{"compound": "BiI3", "space_group": "P-3", "method": "rev-vdW-DF2", "calculated band gap E_g [eV]": 2.3, "expt.": "BiI3 (R-3): band gap = 1.67 eV"}
{"compound": "orthorhombic ordered Zr₀.₅Ti₄.₅Ge₃", "space_group": "Amm2", "system": "ε_biax = +0.8% in the (010) plane", "method": "GGA-PBEsol", "calculated band gap E_g [eV]": 0.0}
{"compound": "trigonal ordered Ga₀.₅Al₀.₅N", "space_group": "P3m1", "system": "ε_biax = -3% in the (0001) plane", "method": "vdW-DF2", "calculated band gap E_g [eV]": 3.1}
{"compound": "rhombohedral LiSbS₂", "space_group": "R3̄m", "system": "ε = +2% along [112̄0], all other strain components zero", "method": "PBE0@PBE", "calculated band gap E_g [eV]": 2.0}
{"compound": "TiNiSi2", "space_group": "P4/mmm", "system": "+2% biaxial strain in the (001) plane", "method": "GGA-PBEsol", "calculated band gap E_g [eV]": 0.0}
{"compound": "tetragonal YNbO₄ (yttrium niobate)", "space_group": "P4̄m2", "system": "under 16 GPa", "method": "GW (G0W0 from LDA)", "calculated band gap E_g [eV]": 2.9, "expt.": "YNbO4 (C2/c) at ambient pressure: band gap = 4.1 eV (powder, absorption edge and luminescence excitation)"}
{"compound": "tetragonal intermetallic Pd₂Zn₃", "space_group": "P4/mmm", "system": "keeping the Pd₂Cu₃ lattice", "method": "GGA-PBE", "calculated band gap E_g [eV]": 0.0}
{"compound": "In3GaP3Sb", "space_group": "Pmm2", "system": "+3.38% shear strain between [001] and [100]", "method": "rSCAN", "calculated band gap E_g [eV]": 0.2}
{"compound": "Li₆MgCl₈ Suzuki phase", "method": "HSE06@PBE", "calculated band gap E_g [eV]": 7.6}
{"compound": "rhombohedral InSe (indium monoselenide)", "space_group": "R3m", "system": "under 1.5 GPa", "method": "optB86b-vdW", "calculated band gap E_g [eV]": 0.3, "expt.": "InSe (γ, R3m) at ambient pressure: band gap = 1.25 eV (single crystal, 298 K, PL peak energy, exfoliated multilayer flake about 20 nm thick, photoluminescence)"}
{"compound": "Cs2Cu2Br3Cl3", "space_group": "Fmm2", "method": "HSE06 hybrid DFT", "calculated band gap E_g [eV]": 0.3}
{"compound": "orthorhombic SiSe₂ (silicon diselenide)", "space_group": "Ibam", "system": "ε = -3.6% along [001], all other strain components zero", "method": "HSE03", "calculated band gap E_g [eV]": 2.1, "expt.": "unstrained SiSe2 (phase not stated): band gap = 2.4 eV"}
{"compound": "tetragonal cesium tin cadmium iodide (Cs₂SnCdI₆)", "space_group": "P4/m", "method": "HSE06@PBE", "calculated band gap E_g [eV]": 1.2}
{"compound": "hexagonal intermetallic LaAgCu", "space_group": "P6̄m2", "method": "revPBE", "calculated band gap E_g [eV]": 0.0}
{"compound": "GeBi₂S₂Te₂", "system": "nanosheet", "method": "HSE06 hybrid DFT", "remark": "doubtful: the step to a band edge, which was taken from another method's bands, may not hold here", "calculated band gap E_g [eV]": 0.3}
{"compound": "GaBP2", "space_group": "R3m", "method": "HSE06@PBE", "calculated band gap E_g [eV]": 1.2}
{"compound": "rhombohedral ordered Na₀.₅Li₀.₅TaO₃", "space_group": "R32", "method": "HSE06@PBE", "calculated band gap E_g [eV]": 4.9}
{"compound": "tetragonal cobalt zinc telluride (CoZnTe₂)", "space_group": "P4̄m2", "system": "ε_biax = +3% in the (001) plane", "method": "GGA-PBEsol", "remark": "doubtful: the gap is so narrow that the bands may be crossed or inverted", "calculated band gap E_g [eV]": 0.0}
{"compound": "cubic intermetallic SrSn₃", "space_group": "Pm3̄m", "method": "GGA-PBE", "calculated band gap E_g [eV]": 0.0}
{"compound": "rock-salt cesium chloride", "space_group": "Fm3̄m", "method": "PBEsol+D3(BJ)", "calculated band gap E_g [eV]": 5.0, "expt.": "CsCl (CsCl type, Pm-3m): band gap = 8.3 eV (mostly low-temperature values)"}
{"compound": "GeSSe", "system": "sheet, -2.4% uniaxial strain in its plane, at right angles to a shortest lattice vector", "method": "HSE06 hybrid DFT", "calculated band gap E_g [eV]": 0.3}
{"compound": "trigonal ordered GaTe₀.₂₅Se₀.₆₂₅S₀.₁₂₅", "space_group": "P3m1", "method": "DFT-LDA", "calculated band gap E_g [eV]": 0.2}
{"compound": "tetragonal ordered MgSe₀.₈Te₀.₂", "space_group": "I4̄m2", "method": "GGA-PBE", "calculated band gap E_g [eV]": 1.9}
{"compound": "orthorhombic ZnSnN₂ (zinc tin nitride)", "space_group": "Pca2₁", "method": "r2SCAN meta-GGA", "remark": "doubtful: the gap is so narrow that the bands may be crossed or inverted", "calculated band gap E_g [eV]": 0.1}
{"compound": "LaNbO4", "space_group": "P21", "system": "on the lattice of YNbO4", "method": "r2SCAN meta-GGA", "calculated band gap E_g [eV]": 2.6, "expt.": "unstrained LaNbO4 (monoclinic fergusonite, C2/c): band gap = 4.35 eV (powder, UV-vis diffuse reflectance)"}
{"compound": "orthorhombic Ta₂O₅ (tantala)", "space_group": "Pmmn", "method": "GGA-PBE", "calculated band gap E_g [eV]": 2.4, "expt.": "Ta2O5 (Amm2): band gap = 4.0 eV (powder, diffuse reflectance)"}
{"compound": "tetragonal BaTiO₃ (BTO)", "space_group": "I4/m", "system": "+2% (001) biaxial strain, out-of-plane dimension fixed", "method": "DFT-LDA", "calculated band gap E_g [eV]": 2.4, "expt.": "unstrained BaTiO3 (tetragonal perovskite): band gap = 3.2 eV (approximate value)"}
{"compound": "zinc-blende CdTe", "space_group": "F-43m", "system": "+1% biaxial strain in the (110) plane, other dimensions held", "method": "B3LYP", "calculated band gap E_g [eV]": 1.8, "expt.": "unstrained CdTe (cubic, F-43m): band gap = 1.45 eV"}
{"compound": "rhombohedral ordered Hg₀.₈Zn₀.₂Se", "space_group": "R3m", "method": "GGA-PBE", "calculated band gap E_g [eV]": 0.0}
{"compound": "rhombohedral ordered Hg₀.₅Zn₀.₅S₀.₅Se₀.₅", "space_group": "R3m", "system": "[0001] axis strained uniaxially by -1%", "method": "HSE06@PBE", "calculated band gap E_g [eV]": 1.2}
{"compound": "tetragonal titanium vanadium oxide (TiVO₄)", "space_group": "P4̄2₁m", "method": "LAK", "calculated band gap E_g [eV]": 0.0}
{"compound": "tetragonal TaO₂F (tantalum dioxyfluoride)", "space_group": "P4₂/mmc", "method": "GLLB-SC", "calculated band gap E_g [eV]": 4.4, "expt.": "TaO2F (perovskite-type with empty A site, Pm-3m): band gap = 4.1 eV (powder, diffuse reflectance)"}